How well do first-principles methods describe rock-salt ZrC?

Poisson's ratio
- lab: 0.2
- lab: 0.19 (298 K)
- calculated, HSE06+D3: 0.193
- calculated, WC: 0.207
- calculated, PBE0: 0.193
- calculated, r²SCAN: 0.201
- calculated, r2SCANh: 0.197
- calculated, HSE: 0.195
- calculated, r2SCAN+D4: 0.201
- calculated, r2SCAN+rVV10: 0.201
- calculated, revTPSS: 0.203
- calculated, rev-vdW-DF2: 0.207
- calculated, LDA: 0.212
- calculated, GGA-PBE: 0.205
- calculated, RPBE: 0.205
- calculated, GGA-PBEsol: 0.209

Volume
- lab: 12.98 Å³/atom (298 K, diffraction)
- calculated, optB86b-vdW: 12.94 Å³/atom
- calculated, PET-OMat-S (machine-learned potential): 13.06 Å³/atom
- calculated, rev-vdW-DF2: 12.94 Å³/atom
- calculated, WC: 12.82 Å³/atom
- calculated, revTPSS: 12.95 Å³/atom
- calculated, r²SCAN: 13.07 Å³/atom
- calculated, GGA-PBEsol: 12.72 Å³/atom
- calculated, RPBE+SOC: 13.26 Å³/atom
- calculated, HSE: 12.9 Å³/atom
- calculated, PBE0: 12.91 Å³/atom
- calculated, PET-OMAD-S (machine-learned potential): 12.72 Å³/atom
- calculated, GGA-PBE: 13.06 Å³/atom
- calculated, r2SCANh: 13.02 Å³/atom
- calculated, PW91: 12.99 Å³/atom

Resistivity at 300 K
- lab: 43 μΩ cm (cubic)
- calculated, r²SCAN: 18.14 μΩ cm
- calculated, GGA-PBEsol: 16.11 μΩ cm
- calculated, phonons alone in r2SCAN, at 300 K: 18.22 μΩ cm

Debye temperature
- lab: 649 K (calorimetric, per gram-atom basis, average or preferred value, low-temperature heat capacity)
- calculated, r2SCAN+D4: 718 K
- calculated, rVV10: 686 K
- calculated, rev-vdW-DF2: 703 K
- calculated, revTPSS: 707 K
- calculated, SevenNet-0 (machine-learned potential): 676.3 K
- calculated, PBE0: 738 K
- calculated, r²SCAN: 714.7 K
- calculated, PET-OMat-S (machine-learned potential): 680.6 K
- calculated, MS2: 718 K
- calculated, GGA-PBE: 697 K
- calculated, GGA-PBEsol: 710 K
- calculated, vdW-DF2: 667 K
- calculated, HSE: 733 K
- calculated, LDA: 719.9 K

Bulk modulus
- lab: 206 GPa (298 K)
- calculated, PET-MAD-S 1.6 (machine-learned potential): 210.2 GPa
- calculated, optB88-vdW: 225 GPa
- calculated, r²SCAN: 230.8 GPa
- calculated, r2SCANh: 235 GPa
- calculated, PBE0: 239 GPa
- calculated, LDA: 248 GPa
- calculated, BEEF-vdW: 222 GPa
- calculated, r2SCAN+rVV10: 234 GPa
- calculated, revPBE+D3: 236 GPa
- calculated, GGA-PBEsol: 236.9 GPa
- calculated, HSE: 238 GPa
- calculated, GGA-PBE: 223.1 GPa
- calculated, r2SCAN+D3: 235 GPa
- calculated, vdW-DF3-opt2: 231 GPa

Cohesive energy
- lab: 1530 kJ/mol, or 7.929 eV per atom (B1)
- calculated, the RPA on formation and cohesion (on r2SCAN's orbitals): 7.52 eV/atom
- calculated, r2SCAN+rVV10: 7.88 eV/atom
- calculated, GGA-PBE: 7.89 eV/atom
- calculated, r²SCAN: 7.65 eV/atom
- calculated, RPA, on the r2SCAN structure: 7.52 eV/atom
- calculated, the RPA on formation and cohesion (on PBE's orbitals): 7.45 eV/atom